Relaxed structures from a DFT study of wurtzite CdS (P63mc) with Cl on 2.78% of the S sites (5.5×10²⁰ cm⁻³); periodic array of neutral dopants, at the undoped r2SCAN+rVV10 lattice

They can include metastable forms, forms that only their symmetry keeps from distorting, and reference structures, such as a clean host or a free molecule. Many lattices were held, and may come from another functional.

A doped cell (36 Cd, 1 Cl and 35 S atoms), relaxed in r2SCAN on the undoped crystal's lattice:
72
Lattice="6.2154 10.7654 0 -6.2154 10.7654 0 0 0 13.4722" pbc="T T T"
Cd 0 9.57 0
Cl -0.001 2.392 2.524
S -2.094 5.972 2.513
S 2.093 5.971 2.513
S -4.163 9.555 2.513
S 0 9.569 2.534
S 4.162 9.554 2.513
S -2.069 13.182 2.513
S 2.068 13.182 2.513
S 0 16.746 2.522
Cd 0 4.98 3.429
Cd -2.076 8.371 3.353
Cd 2.076 8.37 3.353
Cd -3.976 11.864 3.427
Cd 3.973 11.863 3.426
Cd -0.001 11.967 3.353
Cd -2.054 15.56 3.391
Cd 2.053 15.561 3.391
Cd 0 19.117 3.391
S -0.001 4.773 5.916
S -2.071 8.372 5.886
S 2.071 8.372 5.886
S -4.15 11.965 5.916
S 0.001 11.961 5.886
S 4.151 11.966 5.915
S -2.074 15.548 5.912
S 2.073 15.549 5.912
S 0 19.141 5.912
Cd -2.079 5.99 6.741
Cd 2.078 5.989 6.741
Cd -4.138 9.557 6.74
Cd 0 9.569 6.721
Cd 4.137 9.558 6.74
Cd -2.058 13.157 6.741
Cd 2.06 13.159 6.741
Cd -0.001 16.747 6.735
Cd 0.001 2.389 6.771
S 0 2.392 9.303
S -2.073 5.984 9.27
S 2.072 5.983 9.271
S -4.142 9.568 9.27
S 0 9.57 9.254
S 4.141 9.567 9.27
S -2.069 13.158 9.271
S 2.069 13.158 9.271
S -0.001 16.747 9.264
Cd -0.001 4.803 10.093
Cd -2.065 8.378 10.092
Cd 2.064 8.377 10.091
Cd -4.129 11.953 10.093
Cd 0 11.954 10.092
Cd 4.128 11.953 10.094
Cd -2.069 15.553 10.086
Cd 2.068 15.553 10.086
Cd 0 19.135 10.085
S -0.001 4.812 12.648
S -2.064 8.378 12.629
S 2.064 8.378 12.628
S -4.12 11.949 12.648
S 4.121 11.949 12.648
S 0 11.954 12.629
S -2.066 15.554 12.622
S 2.065 15.555 12.622
S 0 19.133 12.622
Cd 0 2.393 13.221
Cd -2.096 5.992 13.445
Cd 2.094 5.992 13.445
Cd -4.146 9.544 13.445
Cd 4.145 9.544 13.444
Cd -2.05 13.173 13.445
Cd 2.051 13.174 13.445
Cd -0.001 16.748 13.458
